Simulation summary

r²SCAN run on HgMnTe2 in P-4m2 (remark: not the ground state; doubtful: it includes the strain energy of another functional's geometry) finished: formation enthalpy = -0.4 eV per atom
r²SCAN run on rhombohedral RuCo3Si8 in R-3m, #166, (0001) biaxial strain, ε = +1.2% finished: lattice constant a = 3.800 angstrom, lattice parameter c = 38.14 angstrom, volumetric mass density = 5.248 g cm⁻³, average nearest-neighbor distance = 2.294 angstrom, distance from cobalt to the closest atom in its first coordination shell = 2.234 angstrom, largest Co–ligand distance in the first coordination shell = 2.333 angstrom
rev-vdW-DF2 run on orthorhombic MoW2NbC4 in Pmm2, #25, at 5 gigapascals finished: D(E) averaged from about 0.2 eV below to about 0.2 eV above E_F = 0.360 states/eV per atom
rVV10 run on Mg3ReH7 in P63/mmc (remark: doubtful: it includes the strain energy of another functional's geometry) finished: formation enthalpy = -0.3 eV per atom
PBEsol run on tetragonal rutile stannic oxide, +1.6% strain applied along the [001] axis finished: E_strain = 2.777 meV atom⁻¹, longitudinal stress in uniaxial tension (+) or compression (−) = 4.645 GPa
PBEsol run on monoclinic ordered Mg0.25Zn0.75O in Cc, #9 finished: V/N = 12 Å³ per atom
r²SCAN run on ordered WTe1.5S0.5, two-dimensional (2D) nanosheet, biaxial in-plane strain ε = +3% (remark: doubtful) finished: ionization potential = 5.3 eV
PBEsol run on PbSnSSe in R3m, -0.8% biaxial strain in the (0001) plane finished: E_strain = 0.911 meV atom⁻¹, mean biaxial stress (tension positive) = -0.647 GPa
PBE run on monoclinic ordered Ta1.5Nb0.5O5 in Pm, #6 finished: effective mass of electrons = 0.60 m_0
HSE06@PBE run on tetragonal Cs2PbSnBr6 in P4/mmm, #123, lattice fixed to that of Cs2PbSnI6 finished: theoretical electronic band gap = 2.3 eV
PBEsol run on tetragonal Mn2ZnO4 in I41/a, #88 (remark: not the ground state) finished: largest on-site spin moment = 3.163 Bohr magnetons
PBE run on hexagonal barium titanium oxide in P63/mmc, #194 finished: V/N = 14 Å³ per atom; vs observed: volume = 13.21 Å³/atom (296 K, diffraction)
r²SCAN run on monoclinic ordered LaTa0.5Nb0.5O4 in C2, #5 finished: theoretical electronic band gap = 4.2 eV
PBEsol run on rhombohedral TiSiC2 in R3m, #160, lattice fixed to that of ZrSiC2 finished: average nearest-neighbor distance = 2.013 angstrom, mean Ti-site bond distance (CN = 4) = 2.096 angstrom
PET-MAD-S 1.6 (machine-learned potential) run on tetragonal calcium disilicide in I4/mmm, #139 finished: V/N = 20 Å³ per atom; vs observed: CaSi2 (P-3m1): volume = 22.25 Å³/atom (diffraction)
PBEsol run on orthorhombic indium(III) fluoride in Pnma, #62 finished: V/N = 12 Å³ per atom; vs observed: InF3 (R-3c): volume = 15.19 Å³/atom (diffraction)